Simulation summary

Calculations on CdCu$_{2}$GeS$_{2}$Se$_{2}$ (C2) with MACE-MPA-0 (machine-learned potential) yield a bulk modulus of 59 GPa.

Calculations on In$_{3}$O$_{2}$Y$_{6}$ (I4/mmm) with r²SCAN yield a bulk modulus of 70 GPa.

Calculations on Ca$_{2}$F$_{2}$Li$_{2}$STe (P4mm) with LDA yield a bulk modulus of 58 GPa.

With PET-OMAD-S+D3(BJ) (machine-learned potential), we obtain for ScSe$_{3}$Si (P$\bar{3}$1m) (on the lattice of ScSiTe3) a bulk modulus of 9 GPa.

With r2SCAN+rVV10, we obtain for Al$_{4}$Fe$_{3}$Mn (P4/mmm) a bulk modulus of 147 GPa.

Calculations on Al$_{2}$Ga$_{2}$Sc (I4/mmm) with SevenNet-l3i5 (machine-learned potential) yield a bulk modulus of 71 GPa.

With MACE-MPA-0 (machine-learned potential), we obtain for Sc$_{2}$Te$_{3}$Y (P$\bar{3}$m1) a bulk modulus of 58 GPa.

Calculations on CaCuAs (I41md) with PET-MAD-S 1.6 (machine-learned potential) yield a bulk modulus of 63 GPa.

With PET-MAD-S 1.6 (machine-learned potential), we obtain for AlCu$_{4}$Mg$_{3}$ (I4/mmm) a bulk modulus of 85 GPa.

With r²SCAN, we obtain for KIrO2 (P-3m1) a bulk modulus of 123 GPa.

With PBEsol, we obtain for CdCl$_{6}$Si (R$\bar{3}$) a bulk modulus of 32 GPa.

Calculations on B$_{2}$Pt$_{3}$Y (P6/mmm) with MACE-MPA-0 (machine-learned potential) yield a bulk modulus of 215 GPa.

Calculations on Ti4ZrFe5 (P4/mmm) with PBEsol yield a bulk modulus of 201 GPa.

Calculations on AlCu$_{2}$Ta (P4/mmm) with HSE06 yield a bulk modulus of 154 GPa.

With PET-OMat-S (machine-learned potential), we obtain for FeMo$_{4}$Sc (C2/m) a bulk modulus of 177 GPa.

Calculations on Gd2NBi (P4/nmm) with PBEsol yield a bulk modulus of 72 GPa.

Calculations on Ni$_{2}$PtRu$_{3}$ (Pmma) with SevenNet-0 (machine-learned potential) yield a bulk modulus of 235 GPa.

Calculations on TiV3Mo8 (P-4m2) with PET-OMat-S (machine-learned potential) yield a bulk modulus of 194 GPa.

With HSE06, we obtain for GeNbTa (I4/mmm) a bulk modulus of 190 GPa.

Calculations on InNi$_{4}$Si$_{3}$Y$_{2}$ (P$\bar{4}$m2) with SevenNet-l3i5 (machine-learned potential) yield a bulk modulus of 131 GPa.

With HSE06, we obtain for Sb2InSn (P4/mmm) a bulk modulus of 57 GPa.

Calculations on Ba$_{5}$Bi$_{2}$OTe (P4/mmm) with PBEsol yield a bulk modulus of 34 GPa.

With PET-OMat-S (machine-learned potential), we obtain for AsCuTe (Pbcn) a bulk modulus of 54 GPa.

Calculations on CoPd$_{3}$ (P4/nmm) with PBEsol yield a bulk modulus of 209 GPa.

With SevenNet-l3i5 (machine-learned potential), we obtain for Lu$_{6}$N$_{2}$O$_{3}$ (C2/m) a bulk modulus of 130 GPa.

Calculations on Ca$_{3}$InNi$_{8}$ (R3m) with PET-OMat-S (machine-learned potential) yield a bulk modulus of 102 GPa.

Calculations on Al$_{15}$Ge$_{5}$La$_{3}$O$_{37}$ (Cc) with PBEsol (remark: doubtful: the cell isn't fully relaxed) yield a bulk modulus of 126 GPa.

With PET-OMat-S (machine-learned potential), we obtain for Co$_{2}$V (Immm) a bulk modulus of 192 GPa.

With HSE06, we obtain for Al$_{5}$AuMoNb (Pmm2) a bulk modulus of 150 GPa.

With MACE-MPA-0 (machine-learned potential), we obtain for Co$_{5}$IrNi (Cmcm) a bulk modulus of 220 GPa.

Calculations on ordered Mg$_{0.5}$Hg$_{0.5}$PbP$_{2}$ (I$\bar{4}$) with PET-OMAD-S (machine-learned potential) yield a bulk modulus of 54 GPa.

Calculations on pyrite-type GeO$_{2}$ with PET-OMat-S (machine-learned potential) yield a bulk modulus of 231 GPa. In the lab, GeO2 (P42/mnm) shows a bulk modulus of 259 GPa (single crystal, ultrasonics).